TaRuPt₄ (space group F4̄3m, cubic)
functional: LAK
remark: doubtful
near-Fermi-level density of states (DOS, window half-width ≈ 0.2 eV): 0.610 states/eV per atom

fluorite-type MgH₂
functional: PBEsol
near-Fermi-level density of states (DOS, window half-width ≈ 0.2 eV): 0.084 states/eV per atom
VRH shear modulus G: 22.35 GPa
VRH Young's modulus: 59.85 GPa
elastic stiffness constant C11: 138.3 GPa
elastic stiffness constant C12: 23.83 GPa
elastic stiffness constant C44: 10.46 GPa

Mg2Co2Sn (space group P4/mbm)
functional: r2SCAN
near-Fermi-level density of states (DOS, window half-width ≈ 0.2 eV): 0.703 states/eV per atom
spin polarisation in the vicinity of the Fermi level: -49.82 %
maximum site-projected spin moment: 1.408 μ_B

ordered Ni₂Ge₀.₅Si₀.₅ (space group P4/mmm, tetragonal)
functional: LDA
near-Fermi-level density of states (DOS, window half-width ≈ 0.2 eV): 0.402 states/eV per atom

Hf2IrPtCu2Al2 (space group P-4m2), on the lattice of Ti2IrPtCu2Al2
functional: PBEsol
near-Fermi-level density of states (DOS, window half-width ≈ 0.2 eV): 0.470 states/eV per atom

Zr₄SnC₂Se (space group P6̄m2, hexagonal), under biaxial strain of -0.75% in the (0001) plane
functional: HSE06
near-Fermi-level density of states (DOS, window half-width ≈ 0.2 eV): 0.312 states/eV per atom
E_strained − E_unstrained: 1.806 meV per atom
direction-averaged in-plane stress σip (positive for tension): -2.200 GPa

Ca₂CeIr (space group Cmcm, orthorhombic)
functional: r2SCAN+SOC
near-Fermi-level density of states (DOS, window half-width ≈ 0.2 eV): 1.375 states/eV per atom
maximum site-projected spin moment: 0.795 μ_B
max. abs. orbital moment on a single atom: 0.164 μ_B

V2Pt3Zn (space group P4/mmm)
functional: HSE06
near-Fermi-level density of states (DOS, window half-width ≈ 0.2 eV): 0.318 states/eV per atom

Ti₂WAl₂ (space group C2/m, monoclinic), external pressure of 10 GPa
functional: r2SCAN+SOC
near-Fermi-level density of states (DOS, window half-width ≈ 0.2 eV): 0.630 states/eV per atom

Au₂InSn (space group P4/mmm, tetragonal), in the Au₂AgSn lattice
functional: r2SCAN
near-Fermi-level density of states (DOS, window half-width ≈ 0.2 eV): 0.374 states/eV per atom

CaCo₂Si₂ (space group I4/mmm, tetragonal)
functional: HISS+SOC
near-Fermi-level density of states (DOS, window half-width ≈ 0.2 eV): 0.199 states/eV per atom

MgHfPtZn (space group P4₂/mmc, tetragonal)
functional: WC
near-Fermi-level density of states (DOS, window half-width ≈ 0.2 eV): 0.468 states/eV per atom

Ti7AlN2 (space group Fm-3m)
functional: PBEsol
near-Fermi-level density of states (DOS, window half-width ≈ 0.2 eV): 0.994 states/eV per atom
VRH shear modulus G: 82.64 GPa
VRH Young's modulus: 214.0 GPa
elastic stiffness constant C11: 284.9 GPa
elastic stiffness constant C12: 118.5 GPa
elastic stiffness constant C44: 82.28 GPa

L10 CoPt, under biaxial strain of +1.5% in the (001) plane
functional: LDA
near-Fermi-level density of states (DOS, window half-width ≈ 0.2 eV): 1.203 states/eV per atom
mean Fermi speed: 3.793 10⁵ m/s
spin polarisation in the vicinity of the Fermi level: -54.32 %
maximum site-projected spin moment: 1.742 μ_B
orbital magnetic moment μL of the most magnetic species: 0.091 μ_B
E_strained − E_unstrained: 7.355 meV per atom
measured: CoPt (P4/mmm): ordered moment = 1.7 μB (for Co, on a powder)

ordered SrMg₀.₅Cd₁.₅ (space group Cm, monoclinic)
functional: LDA
near-Fermi-level density of states (DOS, window half-width ≈ 0.2 eV): 0.669 states/eV per atom

Zr₃Ru₂Pt (space group P4/mmm, tetragonal), +3% biaxial strain in (001), no Poisson relaxation
functional: r2SCAN
near-Fermi-level density of states (DOS, window half-width ≈ 0.2 eV): 0.697 states/eV per atom
E_strained − E_unstrained: 37.83 meV per atom
direction-averaged in-plane stress σip (positive for tension): 10.59 GPa

RuCo₃GeSi₃ (space group R3, rhombohedral)
functional: LDA
near-Fermi-level density of states (DOS, window half-width ≈ 0.2 eV): 0.716 states/eV per atom
spin polarisation in the vicinity of the Fermi level: -18.08 %
maximum site-projected spin moment: 0.176 μ_B

CsCl-type TiCo
functional: MGGAC
near-Fermi-level density of states (DOS, window half-width ≈ 0.2 eV): 0.606 states/eV per atom
mean Fermi speed: 4.034 10⁵ m/s
spin polarisation in the vicinity of the Fermi level: 70.28 %
maximum site-projected spin moment: 1.445 μ_B

Mn2FePtPd2 (space group P4mm), +3% uniaxial strain along [110]
functional: r2SCAN+rVV10
remark: not the ground state
near-Fermi-level density of states (DOS, window half-width ≈ 0.2 eV): 0.484 states/eV per atom
spin polarisation in the vicinity of the Fermi level: -54.08 %
maximum site-projected spin moment: 4.137 μ_B
E_strained − E_unstrained: 5.085 meV per atom
uniaxial stress (+ tensile, − compressive): 2.670 GPa

BaMgAgGa (space group R3m, rhombohedral), +3.6% strain applied along the [0001] axis
functional: r2SCAN
near-Fermi-level density of states (DOS, window half-width ≈ 0.2 eV): 0.616 states/eV per atom
mean Fermi speed: 3.838 10⁵ m/s
uniaxial stress (+ tensile, − compressive): 1.849 GPa

anti-CdI2-type Ti₂O, -2% strain applied along the [11̄00] axis
functional: MS0
near-Fermi-level density of states (DOS, window half-width ≈ 0.2 eV): 0.329 states/eV per atom
mean Fermi speed: 4.288 10⁵ m/s
E_strained − E_unstrained: 5.129 meV per atom
uniaxial stress (+ tensile, − compressive): -6.365 GPa

FeCo₃Pt (space group P2₁/m, monoclinic)
functional: mBEEF
near-Fermi-level density of states (DOS, window half-width ≈ 0.2 eV): 0.689 states/eV per atom
spin polarisation in the vicinity of the Fermi level: -54.67 %
maximum site-projected spin moment: 3.054 μ_B

TiMo (space group Fd3̄m, cubic)
functional: rev-vdW-DF2
near-Fermi-level density of states (DOS, window half-width ≈ 0.2 eV): 1.575 states/eV per atom
VRH shear modulus G: 47.31 GPa
VRH Young's modulus: 130.7 GPa
elastic stiffness constant C11: 265.1 GPa
elastic stiffness constant C12: 142.2 GPa
elastic stiffness constant C44: 39.68 GPa

La₃Pb₄ (space group Immm, orthorhombic)
functional: r2SCAN+rVV10+SOC
near-Fermi-level density of states (DOS, window half-width ≈ 0.2 eV): 0.653 states/eV per atom

Sc₆PtAl₂ (space group P6̄2m, hexagonal)
functional: r2SCAN
near-Fermi-level density of states (DOS, window half-width ≈ 0.2 eV): 1.268 states/eV per atom

ordered Lu₂Sn₀.₅Si₀.₅S (space group I4̄m2, tetragonal)
functional: PBEsol+U+SOC
near-Fermi-level density of states (DOS, window half-width ≈ 0.2 eV): 0.233 states/eV per atom

Co (space group Fm-3m)
functional: r2SCAN-L
near-Fermi-level density of states (DOS, window half-width ≈ 0.2 eV): 1.070 states/eV per atom
mean Fermi speed: 3.961 10⁵ m/s
spin polarisation in the vicinity of the Fermi level: -74.23 %
maximum site-projected spin moment: 1.729 μ_B
E − E(Pm3̄n): -72.88 meV per atom
measured: Co (cubic close-packed (fcc), nanocrystalline, Fm-3m): ordered moment = 1.8 μB (film, 21.6 nm, for Co, 300 K, SQUID magnetometry)

Sc₅RhPt₄ (space group P4/mmm, tetragonal)
functional: r2SCAN
near-Fermi-level density of states (DOS, window half-width ≈ 0.2 eV): 0.499 states/eV per atom

Hf₃Zr₃RuSb₂ (space group P6̄2m, hexagonal)
functional: HSE06
near-Fermi-level density of states (DOS, window half-width ≈ 0.2 eV): 0.560 states/eV per atom

InHfZr2N4 (space group P2/m)
functional: PBEsol
near-Fermi-level density of states (DOS, window half-width ≈ 0.2 eV): 0.329 states/eV per atom
VRH shear modulus G: 124.4 GPa
VRH Young's modulus: 318.2 GPa
VRH Poisson's ratio: 0.279
longitudinal sound velocity vl (polycrystalline): 6.625 km/s
transverse sound velocity vt of the polycrystalline aggregate: 3.666 km/s

Rh₃AgCu₂Al₂ (space group Pmmm, orthorhombic), +1.6% strain applied along the [010] axis
functional: AM05
near-Fermi-level density of states (DOS, window half-width ≈ 0.2 eV): 0.378 states/eV per atom

MnP-type PdGe
functional: optB88-vdW
near-Fermi-level density of states (DOS, window half-width ≈ 0.2 eV): 0.263 states/eV per atom
VRH shear modulus G: 42.76 GPa
VRH Young's modulus: 113.6 GPa
VRH Poisson's ratio: 0.328
longitudinal sound velocity vl (polycrystalline): 4.391 km/s
transverse sound velocity vt of the polycrystalline aggregate: 2.220 km/s